Calculated properties

## Sc<sub>6</sub>WO<sub>12</sub> (R-3)
HSE results
ΔE<sub>f</sub>: -3.43 eV/atom
expt.: formation enthalpy -6577.2 kJ/mol

## Fe2MnPd (Cmmm)
GGA-PBEsol results
remark: not the ground state
ρ<sub>calc</sub>: 9.097 g/cm3
mean nearest-neighbour (NN) spacing: 2.547 angstrom
cell parameter a: 5.094 angstrom
unit-cell parameter b: 7.596 angstrom
lattice parameter c: 2.576 angstrom
average distance from the Mn site to its 12 nearest neighbors: 2.603 angstrom

## Pb<sub>4</sub>SnS<sub>5</sub> (C2/m)
r²SCAN results
computed lowest direct band-gap energy E<sub>dir</sub>: 0.403 eV

## antiperovskite Co<sub>4</sub>N, +2.4% equibiaxial strain in (001)
r2SCAN+SOC results
DOS within ~0.2 eV of E<sub>F</sub>: 0.946 states/eV per atom
largest atomic spin magnetic moment: 2.099 μ_B
maximum on-site orbital magnetic moment (absolute value): 0.080 μ_B
expt.: Co4N (Pm-3m): ordered moment 1.48 μB (film, for Co, 300 K, XMCD)

## TiRuAuPt (Pmmm)
MACE-MPA-0 (machine-learned potential) results
bulk modulus: 225 GPa

## HgNO<sub>2</sub> (P2<sub>1</sub>/c), at 1.5 GPa
PET-MAD-S 1.6+D3(BJ) (machine-learned potential) results
remark: without LO-TO splitting
top zone-centre optical mode: 1415 1/cm

## V4SnC2Se (P-6m2)
GGA-PBEsol results
C33: 296.0 GPa
C44: 104.2 GPa
ν (Hill average): 0.272
aggregate compressional wave velocity V<sub>P</sub>: 6.543 km s⁻¹
aggregate shear-wave velocity V<sub>S</sub>: 3.664 km s⁻¹
elastic Debye temperature θ<sub>D</sub>: 523.5 K

## ScZnIn<sub>2</sub> (P4/mmm)
GGA-PBEsol results
remark: without LO-TO splitting
top zone-centre optical mode: 235 1/cm

## NaCaCdP (F-43m)
PET-OMAD-S (machine-learned potential) results
aggregate compressional wave velocity V<sub>P</sub>: 4.076 km s⁻¹
aggregate shear-wave velocity V<sub>S</sub>: 2.215 km s⁻¹
elastic Debye temperature θ<sub>D</sub>: 260.7 K

## MgCdZnO<sub>3</sub> (Imm2)
r²SCAN results
average electron effective mass: 0.23 m_0

## Sr<sub>4</sub>As<sub>2</sub>ClBr (P2/m), +2% (100) biaxial strain, out-of-plane dimension fixed
r²SCAN results
lowest zone-center optical phonon frequency (negative if imaginary): 46.11 1/cm
one-third of the trace of the high-frequency dielectric tensor: 4.949
polarization-averaged long-wavelength refractive index: 2.225

## WCoGe (P63mc), on the lattice of NbCoGe
SOGGA11 results
DOS within ~0.2 eV of E<sub>F</sub>: 0.745 states/eV per atom